With GGA-PBEsol, we obtain for CdHg3STe3 (space group Amm2) a volume of 32.1 Å³/atom.

With CHGNet 0.3.0 (machine-learned potential), we obtain for Mo2IrO6 (space group P-3m1) (P = 2.5 GPa) (remark: not the ground state) a volume of 10.3 Å³/atom.

Calculations on ZrIr6Al (space group P4/mmm) with PET-MAD-S 1.6 (machine-learned potential) yield a volume of 14.8 Å³/atom.

With SCAN, we obtain for CuInSn (space group P4mm) (at 4 GPa) a volume of 19.5 Å³/atom.

Calculations on As4Te5 (space group P2_1/m) with rev-vdW-DF2 yield a volume of 32.0 Å³/atom.

With HSE, we obtain for Mg3Cd2HgTe6 (space group Cm) (+1.5% uniaxial strain parallel to [100]) a volume of 34.7 Å³/atom.

With HSE, we obtain for CaAg2Si2 (space group I4/mmm) a volume of 19.2 Å³/atom.

Calculations on Zr2IrCo (space group R-3m) with HSE12s yield a volume of 17.5 Å³/atom.

With PET-MAD-S 1.6 (machine-learned potential), we obtain for LuGa2 (space group P6/mmm) (remark: doubtful: it relaxed to a cell whose proportions differ from the given one's by over 8%) a volume of 19.1 Å³/atom.

Calculations on Ca2Au5Al2 (space group P4/mmm) with DFT-LDA yield a volume of 19.1 Å³/atom.

With GGA-PBEsol, we obtain for Cs3SO4Br (space group P-43m) a volume of 29.8 Å³/atom.

Calculations on MnPt2Ni5 (space group Cmmm) with GGA-PBEsol yield a volume of 11.9 Å³/atom.

With LAK, we obtain for paratellurite (TeO2) (+2% uniaxial strain parallel to [001]) a volume of 15.6 Å³/atom. Experiment gives unstrained TeO2 (P41212) a volume of 14.66 Å³/atom (diffraction).

With SevenNet-0 (machine-learned potential), we obtain for Ti5GeSi2 (space group I4/mcm) a volume of 15.8 Å³/atom.

Calculations on Zn5SSe3Te (space group R3m) with PET-OMat-S (machine-learned potential) yield a volume of 19.8 Å³/atom.

Calculations on InGa2 (space group I4/mmm) with WC yield a volume of 20.6 Å³/atom.